r2SCAN+SOC predicts that HfZn3Al2Ga (space group C2/m) has a theoretical E_gap of 0.00 eV.
PBEsol+DMFT gives Nb2VRu6Zn3 (space group Immm) a theoretical E_gap of 0.00 eV.
HSE gives a (110) film of Ca2Pd2In3 (film thickness ~8 Å, plane indexed on the ordered lattice) a theoretical E_gap of 0.00 eV.
N12-SX gives AgZnGaSe3 (space group Cm) a theoretical E_gap of 1.06 eV.
HSE predicts that Ta4NbMo5(110) (space group P4/mmm) (d_slab = 9.0 Å) has a theoretical E_gap of 0.00 eV.
r2SCAN+rVV10 gives Co3CuAl2 (space group P4mm) a theoretical E_gap of 0.00 eV.
WC predicts that V5GaAl2(100) (space group I4/mmm) (d_slab = 9.1 Å) has a theoretical E_gap of 0.00 eV.
HSE12 gives the (100) surface of SrSeO3 (space group P21/m) (8.4 Å film) a theoretical E_gap of 5.67 eV.
GGA-PBEsol gives Sc4IrCu2Zn(10-10) (space group R-3m) (d_slab = 6.6 Å) a theoretical E_gap of 0.00 eV.
r²SCAN gives Ag2SbF8 (space group C2/m) a theoretical E_gap of 0.00 eV.
HSE gives Zr4Pd2Bi3Sb3 (space group Fmm2) a theoretical E_gap of 0.00 eV.
DFT-LDA predicts that Ga3NAsSb(100) (space group Imm2) (d_slab = 3.7 Å) has a theoretical E_gap of 0.00 eV.
HSEsol gives Fe13Si2 (space group C2/m) a theoretical E_gap of 0.00 eV.
HSE predicts that BaLa2SnO6(001) (space group P21/c) (d_slab = 4.4 Å) has a theoretical E_gap of 3.00 eV.
WC gives InB2As3 (space group Imm2) (remark: doubtful: the gap is so narrow that the bands may be crossed or inverted) a theoretical E_gap of 0.03 eV.
In the lab, bulk Ag2SO3 (P21/c) shows an optical gap of 3.31 eV (powder, UV-vis diffuse reflectance). WC gives the (001) surface of Ag2SO3 (space group P21/c) (4.7 Å film) a theoretical E_gap of 2.53 eV.
N12-SX gives β-strontium cyanamide(11-20) (d_slab = 7.9 Å) a theoretical E_gap of 3.45 eV.
HSE predicts that a (100) film of SnTe5 (≈11-Å-thick layer) has a theoretical E_gap of 0.00 eV.
In experiments on SrY2O4 (Pnma), the band gap is 6.1 eV (vacuum-ultraviolet reflectance). DD-PBE0 gives strontium yttrium oxide (SrY2O4) (space group Cmcm) a theoretical E_gap of 5.34 eV.
HSE06@PBE gives a (010) film of KCNS (≈13-Å-thick layer) a theoretical E_gap of 5.29 eV.
HSE gives the (10-10) surface of FeIrGa (space group P-62m) (4.1 Å film) a theoretical E_gap of 0.00 eV.
HSE12s+SOC gives Rb2LiRhBr6(10-10) (space group P-3m1) (d_slab = 6.3 Å) a theoretical E_gap of 3.31 eV.
r²SCAN predicts that Ti3Co5Al2(110) (space group P4/mmm) (d_slab = 8.2 Å) (remark: doubtful) has a theoretical E_gap of 0.00 eV.
HSE predicts that Ti2VNb2Cr2 (space group C2/m) has a theoretical E_gap of 0.00 eV.
DFT-LDA gives Zr6CoIn2 (space group P-62m) a theoretical E_gap of 0.00 eV.
When bulk CoGe (P213) is measured, the band gap is 0 eV (metallic, no gap). HISS gives a (001) slab of cobalt monogermanide (CoGe) (space group Pnma) (d_slab = 6.0 Å) a theoretical E_gap of 0.00 eV.
As measured, bulk AgCd2GaSe4 (Pmn21) has a band gap of 1.7 eV (293 K, optical absorption edge). HSE03 gives AgCd2GaSe4(010) (space group Cm) (d_slab = 6.3 Å) a theoretical E_gap of 2.00 eV.
Experimentally, bulk CuP2 (P21/c) has a band gap of 1.51 eV (optical absorption edge at room temperature). HSE06+D3(BJ) gives a (001) slab of copper diphosphide (CuP2) (space group P21/c) (d_slab = 13.7 Å) a theoretical E_gap of 0.42 eV.
r²SCAN gives IrCo2Ni2Al5(110) (space group P4mm) (d_slab = 8.2 Å) a theoretical E_gap of 0.00 eV.
GGA-PBEsol gives laurionite-type HPbOI(010) (d_slab = 8.3 Å) a theoretical E_gap of 2.86 eV.
SOGGA predicts that NiPdCu4Si2 (space group Cmmm) has a theoretical E_gap of 0.00 eV.
HSE predicts that Zn2ZrGe2(100) (space group Cmcm) (d_slab = 7.6 Å) has a theoretical E_gap of 0.00 eV.